First-principles data

[r2SCAN meta-GGA] Sc6BSe5 [C2/m]: states at the Fermi level = 0.49 per eV per atom
[HSE06 hybrid DFT] C2H3CuO2 [P2_1/m]: calculated band gap = 2.8 eV
[HSE06 hybrid DFT] ordered Ba1.5Ca0.5Si [Ibam]: calculated least direct gap = 0.34 eV, calculated band gap with spin-orbit coupling = 0.34 eV, calculated least direct gap with spin-orbit coupling = 0.34 eV
[r2SCAN meta-GGA] MgYSe2 [R3m]: site moments (Y) = 0.34 μB
[r²SCAN+rVV10] HgAg4Cl7 [P-1]: shear modulus = 9.3 GPa, Young's modulus = 25.4 GPa, Poisson ratio = 0.37, density = 5.33 g/cm³, hydrostatic bulk modulus = 31.9 GPa, universal anisotropy index = 0.42
[r2SCAN meta-GGA] PdNaKF6 [P312]: mean Bader basin volume (K) = 20.5 Å³, mean Bader basin volume (Na) = 8.3 Å³, mean Bader basin volume (Pd) = 10.4 Å³, mean Bader basin volume (F) = 17.0 Å³
[r2SCAN meta-GGA] PuIn2MnO8 [Cmmm]: nearest neighbours (Mn–O) = 1.88 Å, nearest neighbours (Pu–O) = 2.03 Å, nearest neighbours (In–O) = 2.10 Å
[r2SCAN meta-GGA] Y2Ir7B3 [P6/mmm]: plasma frequency = 2.87 eV, rms Fermi velocity = 3.12 ×10⁵ m/s, resistivity times mean free path = 19.9 ×10⁻¹⁶ Ω m², lowest plasma frequency = 2.83 eV, highest plasma frequency = 2.93 eV, resistivity times mean free path along best axis = 17.9 ×10⁻¹⁶ Ω m²
[r2SCAN meta-GGA] Zn3Mg4Ca2 [C2/m]: plasma frequency = 4.31 eV, rms Fermi velocity = 6.50 ×10⁵ m/s, resistivity times mean free path = 18.2 ×10⁻¹⁶ Ω m², lowest plasma frequency = 2.85 eV, highest plasma frequency = 4.90 eV, resistivity times mean free path along best axis = 14.4 ×10⁻¹⁶ Ω m²
[r2SCAN meta-GGA] Cu2YbSi2 [I4/mmm]: shear modulus = 68.3 GPa, Young's modulus = 170 GPa, Poisson ratio = 0.24, density = 7.63 g/cm³, hydrostatic bulk modulus = 110 GPa, universal anisotropy index = 0.19; vs measured: bulk modulus = 168 GPa
[r²SCAN+rVV10] Pu2Br2Cl3 [C2/m]: electron density of states mass = 12 m_e, effective density of conduction states at 300 K = 1e+21 per cm³, distance to the next conduction band of its spin = 0.18 eV, distance to the conduction bottom of the other spin = 1.31 eV, hole mass = 18 m_e, hole density of states mass = 15 m_e
[r²SCAN+rVV10] HgAgSI [P2_12_12_1]: field gradient Vzz (I) = -14.7 ×10²¹ V/m², field gradient's asymmetry (I) = 0.12, quadrupole coupling size (I) = 244 MHz, highest NQR line (I) = 73.1 MHz
[r2SCAN meta-GGA] Zr2Mg7 [P-31m]: site moments (Zr) = 0.77 μB
[r²SCAN+rVV10] C10H10Cl2O3 [P21]: electron density of states mass = 4.3 m_e, effective density of conduction states at 300 K = 2.2e+20 per cm³, distance to the next conduction band = 0.07 eV, hole mass = 4.9 m_e, hole density of states mass = 5.9 m_e, effective density of valence states at 300 K = 3.6e+20 per cm³
[r²SCAN shifted to the HSE06 gap] LaHoS3 [P21/m]: refractive index at 589 nm (nearly perpendicular to the ab plane) = 2.74, refractive index at 589 nm (along b) = 2.75, refractive index at 589 nm (at 6° from a) = 2.77
[r²SCAN+U] LaCuNb2O7Cl [P4/mmm]: mean spins with what they induce (Cu) = 1 μB